With SCAN, we obtain for ZrPdAuIn [F-43m] (remark: doubtful: it includes the strain energy of another functional's geometry) a formation energy of -0.7 eV/atom.

With OFR2, we obtain for HfIrPd [Cmcm] a formation energy of -0.8 eV/atom.

Calculations on Pt3AuZn4 [P4/mmm] with r2SCAN yield an average DOS within approximately ±0.2 eV of the Fermi level of 0.228 states/eV per atom.

With HSE06, we obtain for an atomically thin sheet of vanadium(III) iodide (VI3) (remark: doubtful: the cells may be in different spin or electronic states, so their differences needn't come from the stated change) a calculated bandgap energy of 0.0 eV.

With SevenNet-l3i5 (machine-learned potential), we obtain for ordered Cd0.5Zn2.5Ga2 [R-3m] (remark: without LO-TO splitting) a highest phonon wavenumber at q = 0 (without LO–TO splitting) of 153 cm⁻¹.

With PET-OMat-S (machine-learned potential), we obtain for PtZn2Sn [P63/mmc] (remark: without LO-TO splitting) a highest phonon wavenumber at q = 0 (without LO–TO splitting) of 192 cm⁻¹.

Calculations on Ti5MoCo4 [P4/mmm] with r2SCAN yield a cell volume per atom of 13 A^3/atom.

Calculations on ordered MnIn0.5Al0.5 [P4/mmm] with PBEsol+DMFT yield a largest long-lived d-shell local moment in the paramagnetic state of 2.669 μB and a maximum short-time (τ = 0) d-shell moment of 3.036 μB.

Calculations on CdAuP [P63/mmc] with PBEsol yield a formation energy of 0.1 eV/atom.

Calculations on C22H14N2 [P21/c] (under 1 GPa) with r2SCAN+D3(BJ) yield a calculated bandgap energy of 2.2 eV.

Calculations on chalcopyrite magnesium silicon diphosphide (-4.5% [110] uniaxial strain) with r2SCAN yield a harmonic mean of the directional hole effective masses of 0.450 m0, an energy relative to the unstrained structure of 12.52 meV atom⁻¹ and a σ_uniaxial (tensile > 0) of -4.320 GPa.

Calculations on In2SnGeSe4 [P2/m] with r2SCAN yield a formation energy of -0.4 eV/atom.

With PBEsol+DMFT, we obtain for Hf2CoIn [P4/mmm] a calculated bandgap energy of 0.0 eV.

With PBEsol, we obtain for Ti3TaZn2C2 [P3m1] a C33 of 227.9 GPa, a C44 of 57.19 GPa, a ν_H of 0.269, a longitudinal sound speed in the polycrystalline material of 5.855 km/s, a S-wave velocity of the polycrystalline material of 3.293 km/s and a Debye temperature from elastic constants of 457.4 K.

With PBEsol, we obtain for Al5PtNi2 [I4/mmm] a formation energy of -0.6 eV/atom.

Calculations on NaTbSe2 [R-3m] with HSE06 yield a net magnetization of 1.5 μB per atom.

Calculations on HgSiS [P3m1] with rev-vdW-DF2 yield a median optical transition energy E_med of 2.289 eV.

Calculations on RhSn2 [Cmce] (-1% [100] uniaxial strain) with HSE12 (remark: doubtful: the average over energy may be far from the value at the Fermi level itself, and can even change the other way) yield an average DOS within approximately ±0.4 eV of the Fermi level of 0.268 states/eV per atom.

Experiment gives unstrained C16H10HgN4S4 (C2) a volume of 12.51 Å³/atom (105 K, diffraction). With PET-OMAD-S+D3(BJ) (machine-learned potential), we obtain for C16H10HgN4S4 [C2] ((001)-plane biaxial strain: -2.4%) a cell volume per atom of 11 A^3/atom.

Calculations on NbMoC2 [P-6m2] with r2SCAN yield a bulk modulus B of 317 GPa.

With HSE06, we obtain for Pd4In3 [R-3] (+0.75% [1-100] uniaxial strain) a cell volume per atom of 17 A^3/atom.

Experimentally, ZnS (phase not stated) has a formation enthalpy of -205.98 kJ/mol (298.15 K). With PBEsol+D3(BJ), we obtain for 8H-zinc(II) sulfide [P63mc] (P63mc symmetry prior to optimization) a formation energy of -0.9 eV/atom.

With rVV10, we obtain for C8H6CrSe4 [P-1] (remark: without LO-TO splitting) a highest phonon wavenumber at q = 0 (without LO–TO splitting) of 3161 cm⁻¹.

Calculations on ordered GeSe0.75Te0.25 [Pm] (+1.6% uniaxial deformation along [010], cell otherwise fixed) with optPBE-vdW yield a harmonic mean of the directional hole effective masses of 0.552 m0, an energy relative to the unstrained structure of 1.302 meV atom⁻¹ and a σ_uniaxial (tensile > 0) of 1.056 GPa.

As measured, unstrained Mo3Al (cP8, Pm-3n) has a = 4.96 Å. As measured, unstrained Mo3Al (Pm-3n) has a density of 8.2 g/cm³. With r2SCAN, we obtain for A15 Mo3Al [Pm-3n] (+2% [111] uniaxial strain) a cell parameter a of 4.965 Å, a ρ_calc of 8.548 g/cm3, an average distance from each atom to its closest neighbor of 2.551 Å, a shortest Al–X distance (X in the first shell) of 2.759 Å, a d_max from Al to its first coordination shell of 2.792 Å and a mean transverse strain ε_trans of -0.573 %.

Calculations on Ba2BiCl [R-3m] with HSE06 yield a calculated smallest direct gap of 1.548 eV, a G_VRH of 10.74 GPa, a Young's modulus E in the Hill approximation of 27.29 GPa, a C11 of 40.64 GPa, a C12 of 16.76 GPa and a C13 of 13.73 GPa.

With PBEsol+DMFT, we obtain for Cu2GaFeO4 [P-6m2] (+1.5% [1-100]/[0001] shear strain) a largest long-lived d-shell local moment in the paramagnetic state of 4.732 μB and a maximum short-time (τ = 0) d-shell moment of 4.757 μB.

With HSE06, we obtain for Ir7Fe2 [P-31m] (remark: not the ground state; doubtful) a cell volume per atom of 14 A^3/atom.

Calculations on uranium nitride chloride (UNCl) [P4/nmm] with vdW-DF2 yield a net magnetization of 0.7 μB per atom.

Calculations on cadmium diphosphide (CdP2) [R3m] with rev-vdW-DF2 yield an average DOS within approximately ±0.2 eV of the Fermi level of 0.105 states/eV per atom.

With LDA, we obtain for MgNbFeAl [F-43m] (at the lattice parameters of MgNbRuAl) a net magnetization of 0.0 μB per atom.

Calculations on Fe2NiPb [P4/mmm] with PBEsol yield a C12 of 176.2 GPa, a C13 of 101.6 GPa, a C33 of 208.5 GPa, a C44 of 64.95 GPa, a largest local magnetic moment (spin contribution) of 2.432 μB and a ν_H of 0.360.